Simulation summary

r²SCAN run on YZn5 in F-43m finished: atomic volume = 17 Å³/atom; vs lab value: YZn5 (P6/mmm): volume 17.00 Å³/atom (diffraction)
HSE06 run on ordered AlP0.5Sb0.5 in Cm finished: atomic volume = 25 Å³/atom
rVV10 run on CaGe2AsP in P2/m finished: atomic volume = 23 Å³/atom
r²SCAN run on rock-salt SnTe in Fm-3m finished: atomic volume = 32 Å³/atom; vs lab value: volume 31.11 Å³/atom (diffraction)
PBEsol run on ZrMoAl6 in P4/mmm finished: atomic volume = 16 Å³/atom
TM run on YTaSbO in P4/nmm finished: atomic volume = 19 Å³/atom
r2SCAN-L run on PtMn in Pm-3m (remark: not the ground state) finished: atomic volume = 15 Å³/atom; vs lab value: PtMn (P4/mmm): volume 14.66 Å³/atom (diffraction)
LDA run on GaAlPAs in R3m, -3% uniaxial strain along [0001] finished: atomic volume = 21 Å³/atom
PBEsol run on Ba2PI in P-3m1 finished: atomic volume = 39 Å³/atom
r²SCAN run on Sn2HfO4 in P42/mbc finished: atomic volume = 17 Å³/atom
EAM (force field) run on AuCu in P-6m2 finished: atomic volume = 15 Å³/atom; vs lab value: AuCu (P4/mmm): volume 14.39 Å³/atom (diffraction)
r²SCAN run on Mg3TaNb2Pt6 in Cmmm finished: atomic volume = 16 Å³/atom